First-principles data

| crystal | space group | method | remark | result | expt. |
|---|---|---|---|---|---|
| orthorhombic K₄Mn₂Mo₂O₁₁ | Cmcm | a learned potential, on a structure that the potential relaxed and DFT didn't | - | MLIP-relaxed volume (no DFT relaxation) 15.30 Å^3/atom; ΔEf with both energy and relaxation from an ML potential instead of DFT -2.049 eV/atom; ML-potential decomposition energy (negative if stable, structure relaxed by the potential and not by DFT) 133 meV/atom | - |
| triclinic LiAg₃Te₂ | P-1 | r2SCAN+rVV10 | - | bulk modulus 49 GPa | - |
| tetragonal CsFeCuAs₂ | P4/nmm | DFT (r2SCAN) | - | cell volume per atom 24 Å^3/atom | - |
| cubic GeF₄ | I-43m | hybrid DFT (HSE06) | - | calculated smallest direct gap 8.32 eV | - |
| tetragonal La₂MnO₄ | I4/mmm | r2SCAN+U | the magnetic order is undecided | net magnetic moment μ 0.0 Bohr magnetons per atom | - |
| LaUS3 | Pnma | DFT (r2SCAN) | - | ρ 6.53 g/cc; energy above the convex hull of competing phases -10 meV/atom; cohesive energy of the solid 5.89 eV/atom; density of states at the Fermi energy 0.16 per eV per atom | - |
| cubic Cs₂SrCaCl₆ | Fm-3m | r2SCAN+rVV10 | - | cell volume per atom 33 Å^3/atom | - |
| triclinic AgCdUCl₆ | P-1 | r2SCAN+rVV10 | - | calculated energy gap 0.6 eV | - |
| monoclinic KTlPb₂S₃ | P2₁/m | a learned potential, which relaxed it where DFT didn't | - | volume after relaxation with a machine-learning potential only 29.35 Å^3/atom; formation energy of the structure optimised solely with a machine-learnt potential -0.611 eV/atom; MLIP hull distance at the MLIP-optimized geometry 29 meV/atom | - |
| TlCuMn2Te4 | Cmcm | r2SCAN+rVV10 | - | E_f -0.3 eV/atom | - |
| CsSr2H5 | I4/mcm | DFT (r2SCAN) | - | net magnetic moment μ 0.0 Bohr magnetons per atom | - |
| rhombohedral Li₂BaSi | R-3m | r2SCANh | - | cell volume per atom 24 Å^3/atom | Li2BaSi (Pmmn): volume 25.00 Å³/atom (diffraction) |